Simulation summary

crystal & space group & system & theory & remark & result & observed \\
\hline
Fe$_2$Co$_2$PtNi$_3$ & P4mm, no. 99 & Zn atom occupying a Co lattice site, 1 in 8 & GGA-PBE & - & DOS within ~0.4 eV of E$_F$ 0.847 states/eV per atom; electron spin polarization in an energy window around E$_F$ -51.58 %; M$_{tot}$ per cell 42.99 Bohr magnetons; maximum spin magnetic moment on a single atom 2.939 Bohr magnetons & - \\
In$_7$Mo & Im$\bar{3}$m, no. 229 & - & GGA-PBE & not the ground state; doubtful: the cell and its end members may not have kept one structure & mixing enthalpy (reference states: Mo and In, both in space group Im$\bar{3}$m) 318.6 meV atom⁻¹ & - \\
Sr2TiMoO6 & I4/m & Fe(Ti) defect, 1 out of 4 & GGA-PBE & doubtful & M$_{tot}$ per cell 1.864 Bohr magnetons & - \\
YSc$_2$InN$_4$ & I$\bar{4}$m2, no. 119 & Zr atom occupying a Sc lattice site (site 1 of 2), 1 in 8 & GGA-PBE & - & theoretical largest energy gap near the Fermi level 0.776 eV; theoretical E$_{gap}$ (HOMO-LUMO) 0.000 eV & - \\
hcp cobalt metal(0001) & - & 9.9 Å film & MEAM (force field) & - & surface energy σ 2.1 J/m^2 & Co (β (HCP), P63/mmc): mean surface energy 2.1 J/m² \\
Hf4Se4Te3S & P3m1 & sheet, 2 layers & PBE+D3(BJ) & doubtful & DOS within ~0.2 eV of E$_F$ 0.141 states/eV per atom & - \\
magnesium metagermanate ilmenite(0001) & - & 13.8 Å film & GGA-PBEsol & - & theoretical direct band gap 3.939 eV & bulk MgGeO3 (Pbca): optical gap 5.68 eV (polycrystal, 295 K, diffuse reflectance) \\
HfZrTiN$_3$ & Imm2, no. 44 & - & r2SCAN meta-GGA & - & DOS within ~0.4 eV of E$_F$ 0.394 states/eV per atom & - \\
TaWCo$_6$ & P$\bar{6}$m2, no. 187 & under +0.75% of biaxial strain in the (0001) plane & DFT-LDA & - & length of lattice vector a 5.070 Å; lattice parameter c 4.015 Å & - \\
Ca$_2$NI(11$\bar{2}$0) & R$\bar{3}$m, no. 166 & 3.8 Å film & PET-OMat-S+D3(BJ) (machine-learned potential) & - & surface energy σ 0.6 J/m^2 & - \\
LaMnSi & P4/nmm, no. 129 & - & GGA-PBE & - & length of lattice vector a 4.011 Å; lattice parameter c 7.810 Å; D$_{calc}$ 5.867 g cm⁻³; ⟨d$_{NN}$⟩ 2.630 Å; smallest interatomic separation 2.417 Å & a = 4.181 Å \\
LaYV$_2$O$_8$ & I$\bar{4}$m2, no. 119 & - & GGA-PBEsol & - & mixing energy relative to YVO$_4$ and LaVO$_4$ in the I41/amd structure 17.05 meV atom⁻¹ & - \\
thorium oxide sulfide (ThOS) & P4/nmm, no. 129 & neutral Cu interstitial, 24-atom cell & GGA-PBEsol & - & theoretical largest energy gap near the Fermi level 0.659 eV; theoretical E$_{gap}$ (HOMO-LUMO) 0.000 eV & undoped ThOS (P4/nmm): band gap 2.22 eV (single crystal, single-crystal optical absorption) \\
Rb & Im-3m & Sr substituting for Rb, 1 in 32 & MACE-MPA-0 (machine-learned potential) & - & substitution energy E$_{sub}$ 0.6 eV & - \\
ordered Cd$_{0.5}$Zn$_{0.5}$Se & R3m, no. 160 & In atom occupying a Zn lattice site, 1 in 7 & PET-OMAD-S (machine-learned potential) & - & substitution energy E$_{sub}$ 0.6 eV & - \\
B2 AuZn & Pm-3m & (110) surface, 9.0 Å film & GGA-PBE & - & DOS within ~0.2 eV of E$_F$ 0.252 states/eV per atom & - \\
aurostibite (gold diantimonide) & - & (001) facet, 13.6 Å film & GGA-PBE & - & DOS within ~0.2 eV of E$_F$ 0.398 states/eV per atom & - \\
PbSi$_3$Ge$_2$Sn$_2$ & Fmm2, no. 42 & - & PET-OMAD-S (machine-learned potential) & - & bulk modulus K 56 GPa & - \\
aluminium (Al) & Fm$\bar{3}$m, no. 225 & (311) facet, 10.9 Å film & GGA-PBEsol & - & work function Φ 4.3 eV & Al (Fm-3m): work function 4.1 eV (gate electrode metal) \\
MoRu$_7$ & Cmm2, no. 35 & Pb atom occupying a Mo lattice site, 1 in 4 & MACE-MPA-0 (machine-learned potential) & - & substitution energy E$_{sub}$ 2.4 eV & - \\
Li4Al3GaC4 & P-43m & - & GGA-PBEsol & - & effective mass of electrons 0.34 m0 & - \\
Bi2Sb4Te9 & Cm & - & r2SCAN+D3(BJ) & - & directionally averaged hole effective mass (harmonic mean) 0.116 m0 & - \\
Fe$_3$NiP$_2$(100) & Pmn2$_1$, no. 31 & 7.0 Å film & r2SCAN meta-GGA & - & DOS within ~0.2 eV of E$_F$ 0.575 states/eV per atom; electron spin polarization in an energy window around E$_F$ -17.86 %; maximum spin magnetic moment on a single atom 2.737 Bohr magnetons & - \\
LiNO2 & Imm2 & - & GGA-PBEsol & - & V/N 10 Å³ per atom & - \\
ordered Hf$_{0.5}$Ti$_{0.5}$O$_2$(010) & P2$_1$2$_1$2, no. 18 & 5.1 Å film & GGA-PBEsol & - & ionization energy 6.8 eV & - \\
In$_3$PAsSb & Pm, no. 6 & neutral As-on-In antisite defect (site 1 of 6), 24-atom cell & GGA-PBE & - & mean outward relaxation of the nearest neighbours around the defect -0.023 Å; maximum displacement of a host atom from its unrelaxed position 0.087 Å & - \\
HfZrNbN$_3$ & Imm2, no. 44 & - & r2SCAN meta-GGA & - & length of lattice vector a 3.189 Å; b-axis length 4.485 Å; lattice parameter c 9.637 Å & - \\
ordered NiS$_{0.5}$Se$_{0.5}$ & P4mm, no. 99 & 2D form, 5 layers & rev-vdW-DF2 & doubtful & energy of cleavage 0.6 J/m^2 & - \\
vacancy-ordered double perovskite caesium hafnium chloride(111) & - & 17.8 Å film & HSE06@PBE & - & theoretical direct band gap 5.822 eV & bulk Cs2HfCl6 (Fm-3m): optical gap 5.6 eV (powder, photoluminescence excitation maximum of the intrinsic 375 nm emission) \\
chalcopyrite CaGeN$_2$(110) & - & 7.7 Å film & PBEsol+D3(BJ) & - & ionization energy 4.6 eV & - \\
1T-tantalum(IV) selenide & P$\bar{3}$m1, no. 164 & under -3% of biaxial strain in the (0001) plane & PBE+D3(BJ) & - & length of lattice vector a 3.337 Å; lattice parameter c 6.249 Å & unstrained TaSe2 (1T, P-3m1): a = 3.477, c = 6.272 Å \\
Sc$_6$Ga$_2$BAl$_3$N$_{12}$ & P31m, no. 157 & - & B3LYP & - & theoretical E$_g$ 3.9 eV & - \\